BiSbS3, Ti dopant on a Bi site (Ti_Bi) in a sheet, 1 out of 4 by DFT-PBE (remark: doubtful) -> work function φ 4.71 eV
rhombohedral K4PCl (R-3m), S dopant on a P site (S_P), 1 out of 4 by DFT (r2SCAN) -> ΔE_sub -2.24 eV
Laves phase CsBi2 (Fd-3m), neutral Bi vacancy, 24-atom cell, Cs-rich by SevenNet-l3i5 (machine-learned potential) -> energy of formation -0.07 eV
rhombohedral GeCrTe3 (R-3), two-dimensional structure, 2 monolayers by hybrid DFT (HSE06) -> calculated bandgap energy 0.93 eV; vs measured: bulk GeCrTe3 (R-3): band gap 0.6 eV (indirect, approximate)
orthorhombic CuAuSb(010) slab (Pmm2), 6.3 Å thin film by DFT (LDA) (remark: doubtful: it includes the strain energy of another functional's geometry) -> surface energy σ 1.11 J/m2
trigonal GeSi3C3Sn (P3m1) by PET-OMat-S (machine-learned potential) -> atomic volume 14.2 Å^3/atom
CuPt-ordered In0.5Ga0.5Sb (R3m) by MACE-MPA-0 (machine-learned potential) -> enthalpy of formation -0.13 eV/atom
monoclinic MoWS2Se2 (Cm) by PBE+D3(BJ) -> enthalpy of formation -0.81 eV/atom
trigonal AlGa3In2N6 (P3m1), O dopant on a N site (O_N) (site 6 of 6), 1 out of 24 by DFT-PBEsol (remark: doubtful) -> ΔE_sub -1.53 eV
SiS2 (P42/nmc), sheet, 4 layers by LDA (VWN) -> calculated bandgap energy 1.40 eV
bcc Mo(111) slab, 5.4 Å thin film by DFT-PBEsol -> average nearest-neighbor distance ⟨d_NN⟩ 2.509 Å, height difference between the highest and lowest nuclei in the film 3.939 Å, minimum nearest-neighbour distance 2.484 Å
Bi2SbAsSe3Te3, two-dimensional structure by DFT-PBEsol (remark: doubtful) -> electron affinity (EA) 4.79 eV
rock-salt PbSe (Fm-3m), neutral Pb on the Se site (Pb_Se), Se-rich limit, 32-atom supercell by DFT-PBE -> energy of formation 3.75 eV
L10 NiFe (P4/mmm) by DFT-PBE -> atomic volume 11.3 Å^3/atom; vs measured: volume 11.49 Å³/atom (diffraction)
trigonal Zn3Cd3S4Se2 (P3m1), neutral S on the Se site (S_Se) (next to 1 Cd and 3 Zn), 36-atom simulation cell, with respect to the elemental phases by DFT-PBE -> energy of formation -0.08 eV
tetragonal SnCoAg2(100) slab (P4/nmm), 8.2 Å thin film by DFT-PBEsol -> calculated bandgap energy 0.00 eV
trigonal Ni3PtGeSi (P3m1) by DFT-PBE -> average DOS within approximately ±0.4 eV of the Fermi level 0.470 states/eV per atom
cubic CaF2(110) slab (Fm-3m), 9.4 Å thin film by DFT-PBE -> valence band maximum below the vacuum level 6.58 eV; vs measured: CaF2 (Fm-3m): ionisation energy 11.96 eV (printed as work function, Fermi energy plus half the gap)
trigonal Mg2CaSb2(0001) slab (P-3m1), 22.7 Å thin film by HSE06@PBE -> calculated bandgap energy 1.77 eV
bct In(101) slab, 16.6 Å thin film by DFT-PBE -> surface energy σ 0.30 J/m2; vs measured: In (I4/mmm): mean surface energy 0.63 J/m² (generally measured just below melting point)
trigonal AlInPAs(11-20) slab (P3m1), 4.1 Å thin film by DFT-PBE -> average nearest-neighbor distance ⟨d_NN⟩ 2.413 Å, height difference between the highest and lowest nuclei in the film 2.889 Å, minimum nearest-neighbour distance 2.320 Å
wurtzite InSb (P63mc), (11-20) surface, 9.4 Å film by PBE+D3 -> surface energy σ 0.44 J/m2
Ge3N4 (P31c), S substituting for N (site 3 of 4), 1 in 16 by DFT (LDA) -> M_tot per cell 0.967 μB, maximum atom-resolved spin moment 0.472 μB
alpha-NaFeO2-type HfSrN2(11-20) slab (R-3m), 9.9 Å thin film by DFT (LDA) -> average nearest-neighbor distance ⟨d_NN⟩ 2.184 Å, height difference between the highest and lowest nuclei in the film 8.818 Å, minimum nearest-neighbour distance 2.020 Å